First-principles data

Task: estimate the PBE result for NiCoRuGe6 (space group P3m1, #156) ([1-100]–[0001] shear strain: +5.4%).
Answer: DOS near E_F (about ±0.2 eV) 0.446 states/eV per atom

Q: What does LDA give for simple cubic Sb?
A: The cell volume per atom is 28.4 A^3/atom.
As measured, Sb (Pm-3m) has a volume of 31.55 Å³/atom (diffraction).

Task: estimate the PBEsol result for SnGe3Si8 (space group P3m1, #156) (biaxial ε_∥ = +1.2%, (0001) plane).
Answer: cell volume per atom 22.2 A^3/atom

Task: estimate the PBEsol result for a sheet of SnO (remark: doubtful: it relaxed to a cell whose proportions differ from the given one's by over 8%).
Answer: hole effective mass m_h* harmonically averaged over directions 0.921 m₀

Q: What does PBE+D3(BJ) give for Al2TeSe (space group R3m, #160)?
A: The calculated smallest direct gap is 1.292 eV.

Task: estimate the PET-OMat-S (machine-learned potential) result for Sn3Ge3N8 (space group R3, #146).
Answer: elastic tensor component C44 51.53 GPa, Hill-averaged Poisson ratio 0.300, calculated Vickers hardness (empirical relation) 8.495 GPa, longitudinal wave speed c_L in a polycrystal 5.731 km s⁻¹, polycrystalline transverse sound velocity 3.064 km s⁻¹ and Debye characteristic temperature from elastic data 427.1 K

Q: What does PBE give for Zn2SeTe (space group P3m1, #156)?
A: The lowest zone-center optical phonon frequency (negative if imaginary) is 44.24 cm⁻¹.

Task: estimate the SevenNet-0 (machine-learned potential) result for TaCrO4 (space group Cmcm, #63).
Answer: G_VRH 34.65 GPa, VRH Young's modulus 91.96 GPa, Hill-averaged Poisson ratio 0.327, longitudinal wave speed c_L in a polycrystal 4.665 km s⁻¹, polycrystalline transverse sound velocity 2.366 km s⁻¹ and Debye characteristic temperature from elastic data 333.5 K
In experiments on TaCrO4 (alloy, P42/mnm), the shear modulus is 107 GPa and the Young's modulus is 268 GPa.

Q: What does PBE give for hexagonal close-packed Pd (+2% (10-10) biaxial strain, out-of-plane dimension fixed)?
A: The DOS near E_F (about ±0.2 eV) is 2.466 states/eV per atom, the E(ε) − E(0) is 12.40 meV atom⁻¹ and the ⟨σ_∥⟩ (tension positive) is 6.236 GPa.

Q: What does PW91 give for Sn3TiS8 (space group R-3m, #166)?
A: The formation energy is -0.63 eV atom⁻¹.

Task: estimate the GFN1-xTB (tight binding) result for Bi2Te2Se (space group R3m, #160) (+1.6% axial strain along [1-100] at fixed cross-section).
Answer: E(ε) − E(0) 1.495 meV atom⁻¹ and uniaxial stress (+ tensile, − compressive) 1.006 GPa

Task: estimate the PBE+D3(BJ) result for a free-standing 2D crystal of Ga4Se3S (remark: doubtful).
Answer: ionization potential (IP) 5.96 eV